Simulation summary

When Gd2Sn2O7 (Fd-3m) is measured, the ordered moment is 6 μB (pyrochlore, for Gd, 0.1 K, powder neutron diffraction). According to DFT-r2SCAN, Gd2Sn2O7 [Fd-3m] has a maximum local moment m_max of 6.85 μ_B, a saturation magnetization of 0.00 T and an energy of the lowest non-ferromagnetic order relative to the ferromagnetic state of -3 meV per magnetic atom.
At the DFT-r2SCAN level, Al23GdGeSi5O48 [Pm, no. 6] (remark: the magnetic order is undecided) shows a maximum local moment m_max of 6.80 μ_B.
According to r²SCAN+rVV10, Pr3P2 [R-3m, no. 166] (remark: 4f moments left out) has a maximum local moment m_max of 0.24 μ_B, a saturation magnetization of 0.00 T, a magnitude of the spin polarization at the Fermi level of 0.00 % and an energy of the lowest non-ferromagnetic order relative to the ferromagnetic state of -12 meV per magnetic atom.
At the DFT-r2SCAN level, GdLiSi2N4 [Pca2_1, no. 29] (remark: the magnetic order is undecided) shows a maximum local moment m_max of 6.91 μ_B, a saturation magnetization of 0.00 T and an energy of the lowest non-ferromagnetic order relative to the ferromagnetic state of 0.0 meV per magnetic atom.
At the DFT-r2SCAN level, Pd7Ca [P6_3/mmc, no. 194] (remark: the magnetic order is undecided) shows a maximum local moment m_max of 0.17 μ_B, a saturation magnetization of 0.10 T, a magnitude of the spin polarization at the Fermi level of 34 % and an energy of the lowest non-ferromagnetic order relative to the ferromagnetic state of 1 meV per magnetic atom.
According to r²SCAN+rVV10, CrGa16Ni7S32 [C2/m, no. 12] (remark: the magnetic order is undecided) has a maximum local moment m_max of 3.14 μ_B, a saturation magnetization of 0.00 T and an energy of the lowest non-ferromagnetic order relative to the ferromagnetic state of -23 meV per magnetic atom.
According to DFT-r2SCAN, ReCaO4 [I4_1/a, no. 88] has a maximum local moment m_max of 0.32 μ_B, a saturation magnetization of 0.00 T and an energy of the lowest non-ferromagnetic order relative to the ferromagnetic state of -8.9 meV per magnetic atom.
According to r²SCAN+rVV10, lanthanum metal (La) [P4/mmm, no. 123] has a maximum local moment m_max of 0.40 μ_B, a saturation magnetization of 0.00 T, a magnitude of the spin polarization at the Fermi level of 0.00 % and an energy of the lowest non-ferromagnetic order relative to the ferromagnetic state of -22 meV per magnetic atom.
According to r²SCAN+rVV10, NiTiTe3 [P63mc] (remark: the magnetic order is undecided) has a maximum local moment m_max of 0.36 μ_B, a saturation magnetization of 0.00 T, a magnitude of the spin polarization at the Fermi level of 0.00 % and an energy of the lowest non-ferromagnetic order relative to the ferromagnetic state of -2 meV per magnetic atom.
At the r²SCAN+U level, Tl2Ba5Mn5S12O48 [P1, no. 1] (remark: the magnetic order is undecided) shows a maximum local moment m_max of 4.30 μ_B, a saturation magnetization of 0.06 T and an energy of the lowest non-ferromagnetic order relative to the ferromagnetic state of 0.0 meV per magnetic atom.
At the DFT-r2SCAN level, full-Heusler Co2ScGe shows a maximum local moment m_max of 1.16 μ_B, a saturation magnetization of 0.00 T, a magnitude of the spin polarization at the Fermi level of 0.00 % and an energy of the lowest non-ferromagnetic order relative to the ferromagnetic state of -33 meV per magnetic atom.
According to r²SCAN+U, FeAsO3 [C2/m, no. 12] has a maximum local moment m_max of 3.81 μ_B, a saturation magnetization of 0.00 T and an energy of the lowest non-ferromagnetic order relative to the ferromagnetic state of -30 meV per magnetic atom.
At the DFT-r2SCAN level, Rh2Co5Fe [Amm2, no. 38] shows a maximum local moment m_max of 3.08 μ_B, a saturation magnetization of 1.71 T, a magnitude of the spin polarization at the Fermi level of 68 % and an energy of the lowest non-ferromagnetic order relative to the ferromagnetic state of 37 meV per magnetic atom.
According to DFT-r2SCAN, Co3SbTe2 [Cmcm, no. 63] has a maximum local moment m_max of 1.50 μ_B, a saturation magnetization of 0.42 T, a magnitude of the spin polarization at the Fermi level of 5 % and an energy of the lowest non-ferromagnetic order relative to the ferromagnetic state of 13 meV per magnetic atom.
According to r²SCAN+rVV10, FeK6Sb5S12 [C2, no. 5] has a maximum local moment m_max of 3.63 μ_B, a saturation magnetization of 0.00 T and an energy of the lowest non-ferromagnetic order relative to the ferromagnetic state of -6 meV per magnetic atom.
At the DFT-r2SCAN level, KY4Ge5 [Pmma] shows a maximum local moment m_max of 0.01 μ_B, a saturation magnetization of 0.01 T and a magnitude of the spin polarization at the Fermi level of 0.00 %.
According to r²SCAN+U, Co7NaF16 [C2, no. 5] has a maximum local moment m_max of 3.09 μ_B, a saturation magnetization of 0.17 T and an energy of the lowest non-ferromagnetic order relative to the ferromagnetic state of -13.3 meV per magnetic atom.
According to DFT-HSE06, Sn4Ni7MgO16 [R-3m, no. 166] (remark: the magnetic order is undecided) has a maximum local moment m_max of 1.71 μ_B and a saturation magnetization of 0.00 T.
At the DFT-r2SCAN level, PdCo35Y12B24 [Cmmm, no. 65] (remark: the magnetic order is undecided) shows a maximum local moment m_max of 0.73 μ_B, a saturation magnetization of 0.00 T, a magnitude of the spin polarization at the Fermi level of 2 % and an energy of the lowest non-ferromagnetic order relative to the ferromagnetic state of -16.5 meV per magnetic atom.
At the DFT-r2SCAN level, Sr23O26 [P4mm, no. 99] (remark: the magnetic order is undecided) shows a maximum local moment m_max of 0.30 μ_B, a saturation magnetization of 0.03 T and an energy of the lowest non-ferromagnetic order relative to the ferromagnetic state of 0.0 meV per magnetic atom.
At the DFT-r2SCAN level, K2LiGdH6 [Fm-3m] shows a maximum local moment m_max of 6.83 μ_B, a saturation magnetization of 0.00 T and an energy of the lowest non-ferromagnetic order relative to the ferromagnetic state of -0.7 meV per magnetic atom.
At the DFT-r2SCAN level, Yb2Ge2O7 [Fd-3m] (remark: the magnetic order is undecided) shows a maximum local moment m_max of 0.91 μ_B, a saturation magnetization of 0.20 T and an energy of the lowest non-ferromagnetic order relative to the ferromagnetic state of 1 meV per magnetic atom.
At the DFT-r2SCAN level, Co6Fe6KGe6 [P-6, no. 174] shows a maximum local moment m_max of 2.84 μ_B, a saturation magnetization of 1.07 T, a magnitude of the spin polarization at the Fermi level of 18 % and an energy of the lowest non-ferromagnetic order relative to the ferromagnetic state of 32.7 meV per magnetic atom.
According to DFT-r2SCAN, Ba6Si2O [P21/c] has a maximum local moment m_max of 0.03 μ_B and a saturation magnetization of 0.00 T.
At the DFT-r2SCAN level, BaCoN [P4/mmm] shows a maximum local moment m_max of 1.38 μ_B, a saturation magnetization of 0.00 T, a magnitude of the spin polarization at the Fermi level of 0.00 % and an energy of the lowest non-ferromagnetic order relative to the ferromagnetic state of -314 meV per magnetic atom.
At the r²SCAN+rVV10 level, MnAg2SiO4 [Pmn2_1, no. 31] shows a maximum local moment m_max of 3.98 μ_B, a saturation magnetization of 0.00 T and an energy of the lowest non-ferromagnetic order relative to the ferromagnetic state of -1 meV per magnetic atom.
According to DFT-HSE06, RbCu10MnSb4S12Cl [Fmm2] has a maximum local moment m_max of 4.22 μ_B and a saturation magnetization of 0.09 T.
At the DFT-r2SCAN level, FeLa2B10 [Pbam, no. 55] shows a maximum local moment m_max of 1.20 μ_B, a saturation magnetization of 0.00 T, a magnitude of the spin polarization at the Fermi level of 0.00 % and an energy of the lowest non-ferromagnetic order relative to the ferromagnetic state of -28 meV per magnetic atom.
According to r²SCAN+U, IrNiBa2O6 [P-6m2, no. 187] has a maximum local moment m_max of 1.55 μ_B and a saturation magnetization of 0.00 T.
According to r²SCAN+rVV10, Y4CuTe3 [Pm-3m] has a maximum local moment m_max of 0.16 μ_B, a saturation magnetization of 0.08 T, a magnitude of the spin polarization at the Fermi level of 52 % and an energy of the lowest non-ferromagnetic order relative to the ferromagnetic state of 9 meV per magnetic atom.
At the DFT-r2SCAN level, InCd5Cu2S8 [P2, no. 3] (remark: the magnetic order is undecided) shows a maximum local moment m_max of 0.25 μ_B, a saturation magnetization of 0.00 T, a magnitude of the spin polarization at the Fermi level of 0.00 % and an energy of the lowest non-ferromagnetic order relative to the ferromagnetic state of 0.0 meV per magnetic atom.
According to r²SCAN+U, Ni3Mn3(AsO4)4 [R32] (remark: the magnetic order is undecided) has a maximum local moment m_max of 4.16 μ_B, a saturation magnetization of 0.24 T and an energy of the lowest non-ferromagnetic order relative to the ferromagnetic state of -13 meV per magnetic atom.